Simulation summary

compound & symmetry & case & functional & result & experiment \\
\hline
NaZnGa8 & C2/m & - & DFT (PBEsol) & density 5.514 g/cc; nearest-neighbor distance averaged over all atoms 2.634 angstrom; unit-cell parameter b 4.615 angstrom; lattice parameter c 7.240 angstrom; lattice angle β of the conventional cell 101.1 °; ⟨d_NN⟩ (Zn site, 16-fold coordination) 3.334 angstrom & - \\
ScAl3O6 & P-3m1 & - & DFT (PBE) & density 3.694 g/cc; nearest-neighbor distance averaged over all atoms 1.909 angstrom; a-axis length 3.137 angstrom; lattice parameter c 11.71 angstrom; mean radius of the first coordination shell around the aluminum site 1.923 angstrom & - \\
AuSbTe2 & P3m1 & - & DFT (PBEsol) & density 6.890 g/cc; nearest-neighbor distance averaged over all atoms 2.770 angstrom; a-axis length 4.556 angstrom; ⟨d_NN⟩ (Sb site, 4-fold coordination) 3.006 angstrom & - \\
K2TaVO6 & P4mm & - & DFT (PBE) & density 4.516 g/cc; nearest-neighbor distance averaged over all atoms 2.029 angstrom; a-axis length 3.739 angstrom; lattice parameter c 10.68 angstrom; ⟨d_NN⟩ (V site, 6-fold coordination) 2.156 angstrom & - \\
rock-salt WN & - & - & DFT-LDA & density 16.70 g/cc; nearest-neighbor distance averaged over all atoms 2.143 angstrom; a-axis length 4.285 angstrom; shortest distance between tungsten and a neighbouring atom 2.143 angstrom & a = 4.12 Å (cubic, powder X-ray diffraction); WN (phase not stated): density 15940 kg/m³ \\
Ni4N & P-43m & (001) plane strained biaxially by +2% & DFT (PBEsol) & density 8.011 g/cc; nearest-neighbor distance averaged over all atoms 1.734 angstrom; d_min(Ni–first shell) 1.734 angstrom; largest Ni–ligand distance in the first coordination shell 1.734 angstrom; perpendicular strain ε_⊥ along the (001) normal -3.848 % & - \\
Mg2LuB6 & Cmmm & - & DFT (PBEsol) & density 5.331 g/cc; nearest-neighbor distance averaged over all atoms 2.023 angstrom; a-axis length 3.126 angstrom; unit-cell parameter b 16.07 angstrom; lattice parameter c 3.576 angstrom; ⟨d_NN⟩ (Lu site, 12-fold coordination) 2.549 angstrom & - \\
TaNbMo6 & P4/mmm & - & DFT (PBEsol) & density 10.88 g/cc; nearest-neighbor distance averaged over all atoms 2.630 angstrom; a-axis length 3.719 angstrom; lattice parameter c 9.371 angstrom; ⟨d_NN⟩ (Mo site, 12-fold coordination) 2.871 angstrom & - \\
pyrite-type PtSb2 & Pa-3 & - & DFT (PBEsol) & density 10.80 g/cc; nearest-neighbor distance averaged over all atoms 2.677 angstrom; a-axis length 6.461 angstrom; ⟨d_NN⟩ (Sb site, 4-fold coordination) 2.711 angstrom & density 10.97 g/cm³ (geversite, X-ray density), a = 6.44 Å \\
Si5Ge3 & P-43m & -2% biaxial strain in the (110) plane & DFT (PBEsol) & density 3.659 g/cc; nearest-neighbor distance averaged over all atoms 2.347 angstrom; d_min(Ge–first shell) 2.361 angstrom; largest Ge–ligand distance in the first coordination shell 2.383 angstrom; perpendicular strain ε_⊥ along the (110) normal 1.105 % & - \\
SnZn3O4 & Cm & - & DFT (PBEsol) & density 6.025 g/cc; nearest-neighbor distance averaged over all atoms 1.992 angstrom; a-axis length 12.24 angstrom; unit-cell parameter b 3.353 angstrom; lattice parameter c 5.509 angstrom; lattice angle β of the conventional cell 112.5 ° & - \\
MgAu4S6 & R-3m & - & DFT (PBE) & density 5.703 g/cc; nearest-neighbor distance averaged over all atoms 2.455 angstrom; a-axis length 7.691 angstrom; lattice parameter c 17.13 angstrom; ⟨d_NN⟩ (Mg site, 6-fold coordination) 2.612 angstrom & - \\
InAl2Sb3 & Imm2 & - & DFT (PBE) & density 4.637 g/cc; nearest-neighbor distance averaged over all atoms 2.714 angstrom; a-axis length 4.482 angstrom; unit-cell parameter b 13.44 angstrom; lattice parameter c 6.347 angstrom; ⟨d_NN⟩ (Al site, 4-fold coordination) 2.699 angstrom & - \\
SrCaTi2O6 & I4mm & - & DFT (PBEsol) & density 4.510 g/cc; nearest-neighbor distance averaged over all atoms 2.020 angstrom; a-axis length 5.460 angstrom; lattice parameter c 7.891 angstrom; ⟨d_NN⟩ (Ca site, 12-fold coordination) 2.766 angstrom & - \\
SnC8Si & P1 & P1 ordering, 60% unlike pairs & DFT (PBEsol) & density 4.927 g/cc; nearest-neighbor distance averaged over all atoms 1.640 angstrom; a-axis length 4.841 angstrom; unit-cell parameter b 5.578 angstrom; lattice parameter c 6.632 angstrom & - \\
NiFe & Pm-3m & - & DFT (PBE) & density 8.197 g/cc; nearest-neighbor distance averaged over all atoms 2.470 angstrom; a-axis length 2.852 angstrom; ⟨d_NN⟩ (Ni site, 8-fold coordination) 2.470 angstrom & NiFe (tetrataenite, P4/mmm): density 8.275 g/cm³ (calculated from cell) \\
Mo3C2Si & P6_3/mmc & - & DFT (PBEsol) & density 7.996 g/cc; nearest-neighbor distance averaged over all atoms 2.201 angstrom; a-axis length 3.066 angstrom; lattice parameter c 17.34 angstrom; mean radius of the first coordination shell around the molybdenum site 2.141 angstrom & - \\
NaVP2S7 & C2 & - & DFT (PBE) & density 2.046 g/cc; nearest-neighbor distance averaged over all atoms 2.161 angstrom; a-axis length 8.699 angstrom; unit-cell parameter b 9.766 angstrom; lattice parameter c 7.259 angstrom; lattice angle β of the conventional cell 108.5 ° & - \\
Co4Mn3Al & Im-3m & - & DFT (PBEsol) & density 8.008 g/cc; nearest-neighbor distance averaged over all atoms 2.433 angstrom; a-axis length 5.618 angstrom; ⟨d_NN⟩ (Co site, 8-fold coordination) 2.433 angstrom & - \\
Ag2H2OS & Pm & - & DFT (PBE) & density 4.731 g/cc; nearest-neighbor distance averaged over all atoms 1.564 angstrom; a-axis length 4.478 angstrom; unit-cell parameter b 4.234 angstrom; lattice parameter c 4.939 angstrom; lattice angle β of the conventional cell 95.03 ° & - \\
LiCo2Sn & Fm-3m & - & DFT (PBEsol) & density 8.068 g/cc; nearest-neighbor distance averaged over all atoms 2.534 angstrom; a-axis length 5.853 angstrom; ⟨d_NN⟩ (Co site, 8-fold coordination) 2.534 angstrom & - \\
wurtzite HgS & - & - & r2SCAN meta-GGA & density 7.373 g/cc; a-axis length 4.201 angstrom; lattice parameter c 6.856 angstrom; ⟨d_NN⟩ (Hg site, 4-fold coordination) 2.572 angstrom & HgS (α (cinnabar), P3121): density 8.187 g/cm³ \\
Co3Te4 & Fd-3m & +3% biaxial strain in the (001) plane & DFT (PBE) & density 7.550 g/cc; nearest-neighbor distance averaged over all atoms 2.487 angstrom; d_min(Te–first shell) 2.457 angstrom; largest Te–ligand distance in the first coordination shell 2.598 angstrom; perpendicular strain ε_⊥ along the (001) normal -3.159 % & - \\
RbBe2BO3F2 & R32 & - & DFT (PBE) & density 2.805 g/cc; nearest-neighbor distance averaged over all atoms 1.624 angstrom; a-axis length 4.475 angstrom; lattice parameter c 20.52 angstrom; ⟨d_NN⟩ (Rb site, 6-fold coordination) 2.892 angstrom & a = 4.434, c = 19.758 Å (R32, single crystal, X-ray diffraction) \\